Compound & Space group & System & Method & Computed band gap [eV] & experiment \\
\hline
Sn$_{2}$Si$_{2}$SSe$_{7}$ & P1, no. 1 & - & GW (G0W0@PBE) & 2.74 & - \\
α-CsCl & Pm$\bar{3}$m, no. 221 & (110) face, thickness t = 11.5 Å & revTPSS & 4.75 & bulk CsCl (CsCl type, Pm-3m): band gap 8.3 eV (mostly low-temperature values) \\
Sn$_{3}$GeSi$_{2}$N$_{8}$ & Pm, no. 6 & - & HSE06@PBE & 2.49 & - \\
InGaSSe & R3m, no. 160 & freestanding sheet, 2-layer stack & r2SCAN+D3(BJ) & 1.64 & - \\
GeSiN$_{2}$O & Cc, no. 9 & - & PBE0@PBE & 6.16 & - \\
ordered Mg$_{0.6}$Zn$_{0.4}$O & C2/m, no. 12 & (100) face, thickness t = 12.9 Å & HSE06+D4 & 0.78 & - \\
wurtzite ZnSe & - & (10$\bar{1}$0) face, thickness t = 10.3 Å & GLLB-SC & 3.05 & bulk ZnSe (wurtzite, P63mc): band gap 2.8 eV \\
NbAs & I4$_{1}$md, no. 109 & - & PBE & 0.00 & band gap 0 eV (a metal, no gap) \\